Simulation summary

Formula & Symmetry & Case & Theory & Remark & Result & measured \\
\hline
BrNbSe & P-4m2, #115 & - & HSE06 & - & computed band gap Eg 0.5 eV & - \\
ScAl(OH)6 & R-3 & - & PBE0 & - & net magnetic moment μ 0.0 μ_B/atom & - \\
F₆MnRb₃ & I4₁/a, #88 & - & r2SCAN+U & - & E_f -3.0 eV atom⁻¹ & - \\
rhombohedral CsF₃Pb & - & - & r2SCAN+rVV10 & - & bulk modulus 36 GPa & - \\
B₆Mg₅O₁₄ & P-1, #2 & - & r2SCAN, quasi-harmonic to first order & - & r²SCAN orientation-averaged coefficient of linear thermal expansion at 300 K 9.7 ×10⁻⁶ K⁻¹; r2SCAN average linear TEC in the range 300–1000 K 11.7 ×10⁻⁶ K⁻¹; r2SCAN Grüneisen parameter γ at 300 K 1.14; r2SCAN thermal pressure coefficient at 300 K 2.84 MPa/K & - \\
FeKSe₂ & Pna2₁, #33 & - & r2SCAN & - & ρ 3.64 g/cc; crystal binding energy relative to isolated atoms 3.50 eV atom⁻¹ & - \\
AlLi₅S₄ & I4₁/amd, #141 & - & a learned potential, which relaxed it where DFT didn't & - & relaxed volume (MLIP only) 16.09 Å³/atom; MLFF formation energy at the MLFF-optimized geometry -1.371 eV atom⁻¹; energy above hull (E_hull) from relaxation with only a machine learning interatomic potential 176 meV per atom & - \\
KNiO₃ & P6₃/mmc, #194 & - & r2SCAN & - & largest site-resolved magnetic moment 0.24 μ_B; μ0M 0.17 T; spin polarization ratio at the Fermi energy (absolute value) 100 %; min(E_non-FM) − EFM 8 meV per magnetic atom & - \\
(H₃O)Cl·H₂O & Cm, #8 & non-spin-polarized & optB86b-vdW & - & E_f -1.0 eV atom⁻¹ & - \\
Cl₂NbSe₂ & P-1, #2 & - & HSE06 & - & computed band gap Eg 1.9 eV & - \\
Br₄Tl₂Zn & Ibam, #72 & - & r2SCAN+rVV10 & - & volume per atom 31 Å³/atom & - \\
O₄PrSrV & I4mm, #107 & - & r2SCAN+U & 4f moments left out & net magnetic moment μ 0.0 μ_B/atom & - \\
B₄BeNb & Cmmm, #65 & - & r2SCAN & - & volume per atom 8 Å³/atom & - \\
F₆Fe₂Li & I2₁2₁2₁, #24 & - & r2SCAN+U & - & volume per atom 15 Å³/atom & F6Fe2Li (P42nm): volume 11.34 Å³/atom (diffraction) \\
KN₂V & P4/nmm, #129 & - & mBJ & - & computed mBJ band gap indirectness (E_dir − Eg) 0.00 eV & - \\
GeNiTi & P6₃mc, #186 & - & r2SCAN & - & computed minimum direct energy gap 0.51 eV & - \\
CuLa₂O₆Ti & P2₁/c, #14 & - & r2SCAN & - & largest site-resolved magnetic moment 0.68 μ_B; μ0M 0.00 T; min(E_non-FM) − EFM -5 meV per magnetic atom & - \\
Cd3In2Si3O12 & Ia-3d & - & HSE06 & - & computed band gap Eg 3.9 eV & - \\
KPdRuF7 & C2/c & - & r2SCAN & - & net magnetic moment μ 0.0 μ_B/atom & - \\
RbAgF5 & P21 & - & r2SCAN & - & computed minimum direct energy gap 1.01 eV & - \\
ZnMoN2 & P-6m2 & - & r2SCAN & - & volume per atom 11 Å³/atom & - \\
ordered Li₂Ba₀.₅Sr₀.₅Te₂ & P4/mmm, #123 & - & HSEsol & - & volume per atom 27 Å³/atom & - \\
Ca₂Cu₃Mg & P6₃/mmc, #194 & - & PBEsol & - & ρ 4.35 g/cc; D(EF) 0.65 per eV per atom & - \\
B₃IrS₃ & R-3, #148 & - & HSE06 & - & computed band gap Eg 2.6 eV & - \\
PtZnAl3 & P3m1 & - & PBE & - & net magnetic moment μ 0.0 μ_B/atom & - \\
CoAsO4 & P2/c & no spin & r2SCAN+U & - & bulk modulus 255 GPa & - \\
LaO₄P & Cmcm, #63 & - & HSE06 & - & computed band gap Eg 7.5 eV & LaO4P (P21/c): optical gap 8.0 eV (host exciton creation energy near 10 K) \\
CsH₅LaRh & P4/nmm, #129 & - & r2SCAN & - & volume per atom 17 Å³/atom & - \\
aphthitalite (K₁.₅Na₀.₅SO₄) & - & - & r2SCAN & - & ρ 2.73 g/cc; ΔE vs. competing phases -4 meV per atom; crystal binding energy relative to isolated atoms 4.34 eV atom⁻¹ & density 2.65 g/cm³ (glaserite) \\
Lu2IrGe2 & C2/m & - & r2SCAN & - & ρ 11.69 g/cc; ΔE vs. competing phases -6 meV per atom; crystal binding energy relative to isolated atoms 5.68 eV atom⁻¹; D(EF) 0.36 per eV per atom & - \\
MnPV & P-62m, #189 & - & r2SCAN & - & net magnetic moment μ 0.2 μ_B/atom & - \\
SiH2(NH2)I & C2/m & - & r2SCAN+D4 & - & ρ 2.74 g/cc; ΔE vs. competing phases 72 meV per atom & - \\